Calculated properties

Task: estimate the HSE06 result for Ag2GaAlTe4 in I-4 (temperature: 300).
Answer: lattice thermal conductivity along c at 300 K by the Boltzmann equation in HSE06 1.95 W/(m K)

Task: estimate the HSE06 result for Mg₂ZnAs₂ in P3m1 (temperature: 300).
Answer: lattice thermal conductivity along c at 300 K by the Boltzmann equation in HSE06 1.23 W/(m K)

Task: estimate the HSE06 result for monoclinic Ga₂S₃ in Cc (temperature: 300).
Answer: lattice thermal conductivity along c at 300 K by the Boltzmann equation in HSE06 10.15 W/(m K)

Q: What does HSE06 give for Ga2Al2Sb2O9 in Pbam (temperature: 300)?
A: The lattice thermal conductivity along c at 300 K by the Boltzmann equation in HSE06 is 6.37 W/(m K).

Q: What does HSE06 give for CuIn₂PS₂ in I4̄m2 (temperature: 300)?
A: The lattice thermal conductivity along c at 300 K by the Boltzmann equation in HSE06 is 7.24 W/(m K).

Q: What does HSE06 give for Mg₃CdS₄ in Pmn2₁ (temperature: 300)?
A: The lattice thermal conductivity along c at 300 K by the Boltzmann equation in HSE06 is 9.67 W/(m K).

Task: estimate the HSE06 result for KSc(CO₃)₂ in R3̄ (temperature: 300).
Answer: lattice thermal conductivity along c at 300 K by the Boltzmann equation in HSE06 0.79 W/(m K)

Q: What does HSE06 give for baddeleyite-type NbON in P2₁/c (temperature: 300)?
A: The lattice thermal conductivity along c at 300 K by the Boltzmann equation in HSE06 is 20.24 W/(m K).

Task: estimate the HSE06 result for MgHgTeSe in R3m (temperature: 300).
Answer: lattice thermal conductivity along c at 300 K by the Boltzmann equation in HSE06 2.27 W/(m K)

Task: estimate the HSE06 result for Cu2CdSiSeS3 in Cm (temperature: 300).
Answer: lattice thermal conductivity along c at 300 K by the Boltzmann equation in HSE06 3.53 W/(m K)

Q: What does HSE06 give for ScB₃O₆ in Ibam (temperature: 300)?
A: The lattice thermal conductivity along c at 300 K by the Boltzmann equation in HSE06 is 9.38 W/(m K).

Task: estimate the HSE06 result for NaGe3P3 in Pmc21 (temperature: 300).
Answer: lattice thermal conductivity along c at 300 K by the Boltzmann equation in HSE06 1.89 W/(m K)

Q: What does HSE06+D3 give for HgZnS₂ in R3m (temperature: 300)?
A: The lattice thermal conductivity along c at 300 K by the Boltzmann equation in HSE06 is 2.03 W/(m K).

Q: What does HSE06 give for Ag3Cu3P2S8 in P1 (temperature: 300)?
A: The lattice thermal conductivity along c at 300 K by the Boltzmann equation in HSE06 is 0.74 W/(m K).

Q: What does HSE06 give for Mg₂InSbO₆ in R3 (temperature: 300)?
A: The lattice thermal conductivity along c at 300 K by the Boltzmann equation in HSE06 is 8.42 W/(m K).

Q: What does HSE06 give for ZrGe₂O₆ in P3̄1m (temperature: 300)?
A: The lattice thermal conductivity along c at 300 K by the Boltzmann equation in HSE06 is 15.54 W/(m K).

Task: estimate the HSE06 result for TiGe₂O₆ in C2/c (temperature: 300).
Answer: lattice thermal conductivity along c at 300 K by the Boltzmann equation in HSE06 6.00 W/(m K)

Q: What does HSE06 give for MgHg₂Te₃ in Imm2 (temperature: 300)?
A: The lattice thermal conductivity along c at 300 K by the Boltzmann equation in HSE06 is 1.24 W/(m K).

Q: What does HSE06 give for HgCdO₂ in C2/m (temperature: 300)?
A: The lattice thermal conductivity along c at 300 K by the Boltzmann equation in HSE06 is 12.46 W/(m K).

When Bi2Te3 (R-3m) is measured, the thermal conductivity is 0.7 W/(m K) (along c, 300 K, lattice part).
Task: estimate the HSE06+D3 result for rhombohedral Bi2Te3 in R-3m (temperature: 300).
Answer: lattice thermal conductivity along c at 300 K by the Boltzmann equation in HSE06 1.47 W/(m K)

Task: estimate the HSE06 result for chalcopyrite-type ZnSiP₂ (temperature: 300).
Answer: lattice thermal conductivity along c at 300 K by the Boltzmann equation in HSE06 28.05 W/(m K)

Task: estimate the HSE06 result for double perovskite Ba₂InTaO₆ (temperature: 300).
Answer: lattice thermal conductivity along c at 300 K by the Boltzmann equation in HSE06 5.59 W/(m K)

Experimentally, CuGaTe2 (I-42d) has a thermal conductivity of 8 W/(m K) (polycrystal, 295 K, laser flash with Dulong-Petit heat capacity).
Task: estimate the HSE06 result for chalcopyrite CuGaTe2 in I-42d (temperature: 300).
Answer: lattice thermal conductivity along c at 300 K by the Boltzmann equation in HSE06 10.24 W/(m K)

Experiment gives Y2SiO5 (C2/c) a thermal conductivity of 4.4 W/(m K) (monoclinic C2/c, single crystal, 303 K, undoped).
Task: estimate the HSE06 result for X2-Y₂SiO₅ in C2/c (temperature: 300, grain: 1).
Answer: lattice thermal conductivity along c at 300 K by the Boltzmann equation in HSE06 3.64 W/(m K)